DFT results

Measurements on GeO2 (P42/mnm) find a band gap of 4.68 eV (rutile, 10 K, optical absorption).
Q: What does LAK give for rutile GeO2 [P4_2/mnm]?
A: The calculated band gap is 2.37 eV.

Task: estimate the LDA result for Si5C7 [Amm2].
Answer: volume 12.7 Å^3/atom

Q: What does mBJ give for InScO3 [R3m] (remark: doubtful)?
A: The reciprocal of the direction-averaged inverse hole effective mass is 2.048 m₀.

Q: What does PBE+D3(BJ) give for Ag2Ga2SSe3 [P3m1]?
A: The E_f is -0.05 eV atom⁻¹.

Q: What does r2SCAN give for D022 TaAl3 (remark: without LO-TO splitting)?
A: The highest phonon wavenumber at q = 0 (without LO–TO splitting) is 369 1/cm.

Q: What does PBE give for Ga2AlP2N [P3m1]?
A: The bulk modulus K is 96 GPa.

Task: estimate the PBEsol result for NaScTe2 [I4/mcm].
Answer: E_f -0.96 eV atom⁻¹

Task: estimate the PET-OMAD-S (machine-learned potential) result for GeSiS2Se2 [C2] (ordered C2 structure with 50% unlike-atom pairs).
Answer: polycrystalline shear wave velocity 1.890 km/s and elastic Debye temperature θD 215.1 K